DFT results

CdxMg1−xSe (x = 0.25) [No. 186], random-alloy phase by r2SCAN+rVV10 => volume 26.6 Å³/atom
Bi5RbTe8 [No. 12] by r2SCAN+rVV10 => volume 37.7 Å³/atom
AgC4NH3I [No. 2] by r2SCAN+rVV10 => volume 14.1 Å³/atom
BaxSr1−xO (x = 0.108) [No. 225], random-alloy phase by DFT-r2SCAN => volume 17.6 Å³/atom
ReS4Tc [No. 2] by r2SCAN+rVV10 => volume 18.3 Å³/atom
RhSr2Zn [No. 160] by r2SCAN+rVV10 => volume 31.9 Å³/atom
BaNb5O8 [No. 83] by DFT-r2SCAN => volume 12.9 Å³/atom
RbSH·H2O [No. 36] by r2SCAN+rVV10 => volume 16.0 Å³/atom
GdAl0.25Ga0.75O3 [Pnma], random alloy by DFT-r2SCAN => volume 11.0 Å³/atom
Ag3F8 [No. 14] by DFT-r2SCAN => volume 13.6 Å³/atom [measured: volume 13.71 Å³/atom (diffraction)]
magnesium metaphosphate [No. 15] by DFT-r2SCAN => volume 11.3 Å³/atom
CuScxGa1−xO2 (x = 0.1) [No. 166], random-alloy phase by DFT-r2SCAN => volume 11.1 Å³/atom
S4TaZr [No. 12] by r2SCAN+rVV10 => volume 21.0 Å³/atom
Ru0.75Co0.25 [P63/mmc], random alloy by DFT-r2SCAN => volume 12.9 Å³/atom
Ba2MnTe3 [No. 62] by r2SCAN+rVV10 => volume 36.3 Å³/atom [measured: volume 36.36 Å³/atom (diffraction)]
Sr0.3Ba2.7V2O8 [No. 166], random-alloy phase by DFT-r2SCAN => volume 15.7 Å³/atom
AgHfKSeTe2 [No. 11] by r2SCAN+rVV10 => volume 28.3 Å³/atom
AgBr5SrTl2 [No. 36] by r2SCAN+rVV10 => volume 31.9 Å³/atom
Al2OY6 [No. 225] by DFT-r2SCAN => volume 24.3 Å³/atom
quadruple perovskite BiMn7O12 [No. 8] by DFT-r2SCAN => volume 10.3 Å³/atom
GaLa2N3 [No. 15] by DFT-r2SCAN => volume 15.6 Å³/atom
BaGeSc [No. 129] by r2SCAN+rVV10 => volume 29.2 Å³/atom
Pd0.492Rh0.508 [Fm-3m], random alloy by DFT-r2SCAN => volume 14.4 Å³/atom
YSi1−xGax (x = 0.267) [No. 63], random-alloy phase by DFT-r2SCAN => volume 22.3 Å³/atom
Mo2O8W [No. 164] by r2SCAN+rVV10 => volume 15.1 Å³/atom
HfxV1−xO2 (x = 0.75) [No. 14], random-alloy phase by DFT-r2SCAN => volume 11.2 Å³/atom
Cu(ClO4)2·8H2O [No. 14] by r2SCAN+rVV10 => volume 9.4 Å³/atom [measured: volume 9.87 Å³/atom (273 K, diffraction)]
BrCr2ITe2 [No. 25] by r2SCAN+rVV10 => volume 28.2 Å³/atom
calcite-type zinc carbonate by DFT-r2SCAN => volume 9.3 Å³/atom [measured: volume 9.39 Å³/atom (diffraction)]
orthorhombic scandium tungstate by DFT-r2SCAN => volume 18.4 Å³/atom [measured: volume 18.19 Å³/atom (100 K, diffraction)]
B2CRh2Sm [No. 139] by DFT-r2SCAN => volume 12.5 Å³/atom
BiSeSn [No. 160] by r2SCAN+rVV10 => volume 31.1 Å³/atom